Computed values

Crystal; Space group; Method; Remark; Theoretical energy band gap [eV]; expt.
AuBiSb; C2; HSE06 with spin-orbit coupling; -; 0.0; -
scandium gallium nitride (ScGa₇N₈); No. 8; DD-r²SCANH with spin-orbit coupling; -; 3.8; -
lithium tantalum niobium oxide (Li₄Ta₃NbO₁₂); No. 146; DFT-HSE06; -; 5.2; LiNb0.25Ta0.75O3 (alloy, R3c): band gap 4.18 eV (diffuse reflectance)
indium aluminum arsenide (In₂AlAs₃); No. 119; DD-r²SCANH with spin-orbit coupling; -; 1.1; -
monoclinic SrNb₂O₆; -; DFT-r2SCAN; -; 3.5; band gap 4.18 eV (powder, UV-vis diffuse reflectance absorption edge)
ScIn3O6; Ia-3; DFT-HSE06; -; 3.5; -
YCu₂Al₅ intermetallic; No. 71; DFT-r2SCAN; -; 0.0; -
Cu₂MgSiTe₄; No. 121; DFT-HSE06; -; 1.6; -
Cu₈CrSn₃Se₄S₈; No. 8; DFT-r2SCAN; -; 0.0; -
strontium lanthanum tantalum nitride (SrLa₂Ta₂N₆); No. 139; HSEsol; -; 0.8; -
RbK₂SmV₂O₈; No. 164; DFT-r2SCAN; 4f levels left out; 3.8; -
copper indium tin selenide (CuInSnSe₄); No. 82; DFT-r2SCAN; -; 0.7; CuInSnSe4 (tetragonal): band gap 0.71 eV
Ti3Sn7O20; Cmmm; DFT-HSE06; -; 3.7; -
tungsten nitride (W₂N); No. 194; DFT-PBEsol; -; 0.0; -
bismuth scandium tantalum oxide (Bi₁₆Sc₁₅TaO₄₈); No. 146; DFT-HSE06; -; 1.6; -
Rb6OBr4; R-3c; DFT-HSE06; -; 2.9; -